Simulation summary

In2AlAsSb2 in P3m1, neutral aluminum-on-antimony antisite (AlSb) (site 2 of 4), vs. pure elements, 36 atoms/cell | PET-OMat-S (machine-learned potential) | E_f: 1.4 eV
Cu2CoCrO4 in C2/m, Cl substituting for O (next to 3 Co and 1 Cu), 1 in 16 | optB88-vdW (remark: doubtful) | net spin magnetic moment per cell: 0.979 μB
SrPtH4(001) surface in Immm, 3.5 Å thin film | r²SCAN | ionization potential: 5.9 eV
Rb2Au2SeTe(010) surface in Amm2, 7.0 Å thin film | r²SCAN (remark: doubtful: the cells may differ in a second way, such as a distortion that only some of them made, so their differences needn't come from the stated change) | EA: 2.4 eV
ZrTiSi2O8 in Cm, Ta substituting for Ti, 1 in 4 | HSE | calculated max. energy gap near E_F: 3.456 eV | calculated energy gap between occupied and unoccupied states: 0.481 eV | net spin magnetic moment per cell: 1 μB | maximum site-projected spin moment: 0.711 μB
TiCo2Si in Fm-3m | vdW-DF2 (remark: doubtful: it includes the strain energy of another functional's geometry) | E_form: -0.5 eV per atom [experiment: formation enthalpy = -245.6 kJ/mol (powder, 298 K, high-temperature direct synthesis calorimetry)]
Co in P6/mmm, (0001) surface, 11.2 Å film | HSE (remark: doubtful: the run may have ended in a false, metastable or unconverged electronic or spin state) | vacuum work function: 5.0 eV [experiment: Co (P63/mmc): work function = 5.2 eV (single crystal, (0001) face, angle-resolved photoemission)]
Cd3ZnS4 in P3m1, neutral cadmium vacancy (VCd) (site 1 of 6), 48 atoms/cell | GGA-PBEsol (remark: doubtful: the moment doesn't fit the electron count, so bands are partly filled on this k-mesh) | net spin magnetic moment per cell: 0.658 μB | maximum site-projected spin moment: 0.103 μB
MoNi5 in F-43m, iron substituting for molybdenum (FeMo), substitution level 1/4 | LDA | N(E) within ~0.4 eV of E_F: 1.088 states/eV per atom | spin polarization near the Fermi level: -4.15 % | net spin magnetic moment per cell: 5.162 μB | maximum site-projected spin moment: 3.061 μB
WPd6Zn in P4/mmm, neutral tungsten-on-zinc antisite (WZn), 32 atoms/cell | GGA-PBEsol | N(E) within ~0.4 eV of E_F: 0.739 states/eV per atom
TlSn2Br5 in Fmmm, antimony substituting for tin (SbSn), substitution level 1/8 | r²SCAN | cell parameter a: 11.98 Å | length of lattice vector b: 12.06 Å | lattice parameter c: 14.52 Å | average distance from the dopant site to its 8 nearest neighbors: 3.236 Å | relative change in mean atomic volume: 1.214 %
HfSn4SSe9, chlorine substituting for selenium (ClSe) (site 2 of 9) in a sheet, substitution level 1/18 | r²SCAN | substitution energy: -1.1 eV
Ca2CrPO7 in Cm, neutral fluorine interstitial (F(i)), 33 atoms/cell | PBEsol+DMFT | maximum long-time d-shell magnetic moment in the paramagnetic phase: 1.042 μB | largest instantaneous d-shell magnetic moment: 1.824 μB
ZnO in P3m1 | GGA-PBEsol | calculated max. energy gap near E_F: 0.664 eV | calculated energy gap between occupied and unoccupied states: 0.664 eV [experiment: ZnO (phase not stated): band gap = 3.2 eV (near room temperature)]
V3GaO8 in Cm, titanium substituting for vanadium (Ti(V)) (site 1 of 3), dopant: Ti, 11.1% | MS-B86bl | net spin magnetic moment per cell: 5 μB | maximum site-projected spin moment: 1.029 μB
rhombohedral BiFeO3 in R3c, silicon substituting for iron (SiFe), substitution level 1/6 | vdW-DF-C09 (remark: doubtful: the moment doesn't fit the electron count, so bands are partly filled on this k-mesh) | calculated max. energy gap near E_F: 0.713 eV | calculated energy gap between occupied and unoccupied states: 0.000 eV
Y3PtGa3Sn2 in P-62m | r²SCAN | V/N: 22 A^3/atom
Hf2CuZn6 in P-3m1 | PET-OMat-S (machine-learned potential) | compression modulus: 102 GPa
Ga4BP4Sb, (11-20)-oriented film, film thickness ~8 Å, plane indexed on the ordered lattice, As replacing the outermost P atoms | HSE | EA: 4.1 eV
TiMoAl4 in I-4m2, vanadium substituting for molybdenum, substitution level 1/4 | r²SCAN | substitution energy: -0.2 eV
chalcopyrite ZnGeAs2, chromium substituting for germanium (CrGe), substitution level 1/8 | r²SCAN+rVV10 | net spin magnetic moment per cell: 2 μB | maximum site-projected spin moment: 2.608 μB
ThS2(111) surface in Fm-3m, 11.4 Å thin film | PBEsol+SOC | surface energy: 0.5 J m⁻²
VAlO3(001) surface in P21/m, 14.0 Å thin film | HSE (remark: not the ground state) | maximum site-projected spin moment: 1.693 μB
Mo4S5Se2Te in P3m1, chlorine substituting for sulfur (ClS) (site 3 of 5), substitution level 1/15 | rVV10 (remark: doubtful: the moment doesn't fit the electron count, so bands are partly filled on this k-mesh) | calculated energy gap between occupied and unoccupied states: 0.000 eV
TiV in P4/nmm, hafnium substituting for titanium (Hf(Ti)), substitution level 1/16 | GGA-PBEsol | substitution energy: 0.2 eV
Fe3As(0001) surface in P63/mmc, 6.3 Å thin film | r²SCAN | spin polarization near the Fermi level: -49.90 % | maximum site-projected spin moment: 3.054 μB
α-UO3 in P-3m1, (10-10) surface, 16.3 Å film | N12-SX | ionization potential: 8.3 eV
TaWMo4P6 in P1, neutral phosphorus-on-molybdenum antisite (PMo) (site 3 of 4), 36 atoms/cell | GGA-PBEsol | N(E) within ~0.4 eV of E_F: 0.423 states/eV per atom
LaYSeS in R3m | mBEEF | calculated VBM–CBM gap: 0.0 eV
Fe7Co2(0001) surface in P-3m1, 14.6 Å thin film | GGA-PBEsol | magnetic moment per atom: 2.4 μB/atom
CaPdAs2(001) surface in Cmcm, 6.9 Å thin film | optB88-vdW (remark: doubtful: it includes the strain energy of another functional's geometry) | surface energy: 0.7 J m⁻²
Na3Ca3AlSb4 in P63mc, neutral sodium vacancy (VNa), 44 atoms/cell | optB88-vdW (remark: doubtful) | net spin magnetic moment per cell: 0.000 μB | maximum site-projected spin moment: 0.000 μB